When ScCoAgZn (Imm2) is calculated with HSE12s, the mean atomic volume is 16.7 A^3/atom.
We ran r2SCAN+D4 on Ga3AlPAs3 (P3m1) (-2% biaxial strain in the (0001) plane) and found that its mean atomic volume is 21.2 A^3/atom.
When In2Ag2SnSb (P4mm) is calculated with HSE06 hybrid DFT, the mean atomic volume is 24.4 A^3/atom.
We ran BEEF-vdW on Sr2Li2HfSe5 (C2/m) (ε_biax = -1% in the (001) plane) (remark: doubtful: the cell may not be fully relaxed) and found that its calculated energy gap is 0.82 eV.
When La2NiZn (Amm2) is calculated with SevenNet-l3i5 (machine-learned potential) (remark: doubtful: it relaxed to a cell whose proportions differ from the given one's by over 8%), the lowest zone-center optical phonon frequency (negative if imaginary) is 42.54 cm⁻¹.
We ran GGA-PBEsol on wurtzite aluminum nitride ([0001]–[1-100] shear strain: +1.5%) and found that its calculated E_g (direct) is 4.100 eV. In the lab, unstrained AlN (2H, P63mc) shows a band gap of 6.2 eV (300 K).
When MnGa (P213) (at 5 GPa) is calculated with SCAN, the electronic DOS in a window of about ±0.2 eV centered on the Fermi energy is 0.597 states/eV per atom, the spin polarisation in the vicinity of the Fermi level is -74.05 % and the max. atomic spin moment m_s is 3.217 Bohr magnetons.
We ran HSEsol on Ba2YO4 (I4/mmm) and found that its calculated energy gap is 0.00 eV.
When BeAl2Te3Se (P1) (-1.5% strain applied along the [100] axis) is calculated with r2SCAN meta-GGA, the lowest zone-center optical phonon frequency (negative if imaginary) is 78.06 cm⁻¹, the average high-frequency dielectric constant is 6.796 and the zero-frequency electronic refractive index (directional average) is 2.607.
We ran optB88-vdW on Sr2Ca2Mg2P2BiSb (Cm) and found that its mean atomic volume is 29.5 A^3/atom.
We ran PET-OMAD-S (machine-learned potential) on Zn3GaN4 (P-43m) and found that its polycrystalline shear modulus in the Voigt-Reuss-Hill approximation is 37.92 GPa, its Hill-averaged Young's modulus is 104.9 GPa, its highest Γ-point phonon frequency of the simulation cell is 606.1 cm⁻¹, its energy of mixing ΔE_mix (reference states: ZnN and GaN, both in space group F-43m) is 18.36 meV per atom, its Poisson's ratio from the Hill-averaged bulk and shear moduli is 0.383 and its longitudinal wave velocity of the polycrystalline aggregate is 5.869 km s⁻¹.
When GaAlO3 (Cm) is calculated with GW (G₀W₀@r2SCAN), the calculated energy gap is 5.77 eV. Experimentally, GaAlO3 (alloy, R-3c) has a band gap of 6.45 eV (film, XPS energy-loss onset).
We ran SG4 on FrGaO2 (I-42d) and found that its average high-frequency dielectric constant is 3.836, its zero-frequency electronic refractive index (directional average) is 1.958 and its birefringence n_∥ − n_⊥ relative to the optic axis is -0.010.
We ran HSE06 hybrid DFT on Nb2Mo2V3CrC4 (I4mm) and found that its mean atomic volume is 11.4 A^3/atom.
We ran HSE06 hybrid DFT on TiCrSn2O8 (Immm) and found that its highest Γ-point phonon frequency of the simulation cell is 813.5 cm⁻¹ and its max. atomic spin moment m_s is 1.831 Bohr magnetons.
We ran rVV10 on As2SSe2 (R-3m) and found that its ΔE_f is -0.15 eV per atom.
We ran DFT-LDA on In3AlTe6 (R3) and found that its mean atomic volume is 30.0 A^3/atom.
When InGaMgO4 (Imma) is calculated with GGA-PBEsol, the reciprocal of the direction-averaged inverse hole effective mass is 1.348 m_e, the polycrystalline shear modulus in the Voigt-Reuss-Hill approximation is 67.09 GPa, the Hill-averaged Young's modulus is 175.7 GPa, the Poisson's ratio from the Hill-averaged bulk and shear moduli is 0.310 and the longitudinal wave velocity of the polycrystalline aggregate is 6.612 km s⁻¹.
When Al5P3AsSb (R3m) (on the lattice of Ga5P3AsSb) is calculated with GGA-PBEsol, the lowest zone-center optical phonon frequency (negative if imaginary) is 43.69 cm⁻¹.
When CdInAsTe (R3m) is calculated with GGA-PBEsol, the calculated energy gap is 0.00 eV.
When Cu2GaAlSe4 (I-42m) is calculated with MACE-MPA-0 (machine-learned potential), the bulk modulus K is 61 GPa.
We ran r2SCAN+D3(BJ) on Ti3S3Se2Te (R3) (pressurized to 2 GPa) and found that its electronic DOS in a window of about ±0.2 eV centered on the Fermi energy is 0.260 states/eV per atom.
We ran PET-OMat-S+D3(BJ) (machine-learned potential) on coesite (SiO2) (C2/c) (+1% biaxial strain in the (010) plane, other dimensions held) and found that its E_strain is 1.962 meV per atom and its average in-plane stress (tensile positive) is 2.644 GPa.
We ran HISS+SOC on SrAg2Se2 (P-3m1) and found that its calculated energy gap is 1.76 eV.